Simulation summary

RhRu in P-3m1, No. 164, +2% uniaxial strain along [11-20]
functional: PBEsol
volume per atom: 13.6 Å³ per atom

Al5Re3 in Cmmm, No. 65
functional: SevenNet-0 (machine-learned potential)
remark: doubtful: it relaxed to a cell whose proportions differ from the given one's by over 8%
Γ-point frequency of the computational cell's topmost phonon branch: 385.2 1/cm

GeIn4STe6 in P-3m1
functional: TPSS
remark: doubtful: it includes the strain energy of another functional's geometry
enthalpy of formation: -0.23 eV per atom

Heusler MnCo2Si in Fm-3m, +2% biaxial strain in the (111) plane, other dimensions held
functional: LDA
maximum atom-resolved spin moment: 2.889 μB
elastic strain energy: 15.54 meV/atom
avg. in-plane stress (+ = tension): 11.38 GPa
measured: unstrained MnCo2Si (L21, Fm-3m): ordered moment = 3.6 μB (for Mn)

Al3CrHg2O8 in R-3m, No. 166
functional: revTPSS
remark: doubtful
harmonic mean of the directional hole effective masses: 3.999 m_e

Ni3Al in I4/mmm
functional: CHGNet 0.3.0 (machine-learned potential)
Voigt–Reuss–Hill shear modulus: 40.63 GPa
isotropic Young's modulus in the Voigt–Reuss–Hill (VRH) scheme: 113.3 GPa
elastic stiffness c11: 204.1 GPa
elastic stiffness c12: 162.6 GPa
elastic stiffness c13: 167.8 GPa
elastic stiffness c33: 203.2 GPa
measured: Ni3Al (L1_2, Pm-3m): shear modulus = 77.3 GPa; Ni3Al (cubic L12, Pm-3m): Young's modulus = 203.1 GPa (ceramic, 300 K)

InLaCa2S4 in P2/m, No. 10, -2.4% biaxial strain in the (001) plane
functional: r2SCAN
volume per atom: 25.0 Å³ per atom

W3ReMn8 in P3m1
functional: PBEsol
589 nm refractive index: 3.048
193 nm refractive index: 1.001

Li3AgI4 in Pmm2
functional: PBEsol+D3(BJ)
remark: doubtful: it includes the strain energy of another functional's geometry
total energy with respect to the I-42m-ordered phase: 0.128 meV/atom

WCo2 in Fd-3m
functional: EAM (force field)
Voigt–Reuss–Hill shear modulus: 83.98 GPa
isotropic Young's modulus in the Voigt–Reuss–Hill (VRH) scheme: 224.1 GPa
elastic stiffness c11: 314.9 GPa
elastic stiffness c12: 181.0 GPa
elastic stiffness c44: 97.72 GPa
polycrystalline Poisson's ratio ν (Hill average): 0.334

Ru3Ge4 in C2/m
functional: r2SCAN
avg. 1NN shell distance (Ru site): 2.611 angstrom

InRh2Mn in P4/mmm, No. 123, -1% biaxial strain in the (001) plane
functional: PBEsol
magnetic moment per atom: 1.07 Bohr magnetons per atom

ordered In0.75Al0.25Sb in C2/c, No. 15
functional: PBEsol
density ρ: 6.807 g/cm^3
nearest-neighbor distance averaged over all atoms: 2.916 angstrom
lattice parameter a: 14.43 angstrom
cell length b: 8.548 angstrom
c: 7.178 angstrom
β (conventional cell): 108.8 deg

Ni4MnZrTe6 in Pm, No. 6
functional: PBEsol+DMFT
largest paramagnetic-state d-shell local moment at long times: 3.496 μB
largest instantaneous d-shell magnetic moment: 3.671 μB

HfGeO4 (hafnium germanate) in I4_1/a, No. 88, +2.4% biaxial strain in the (110) plane
functional: PBEsol
remark: doubtful: two programs disagree under PBEsol
elastic strain energy: 12.39 meV/atom

LaSb2 (lanthanum diantimonide) in P4/nmm, No. 129
functional: PBEsol
volume per atom: 29.2 Å³ per atom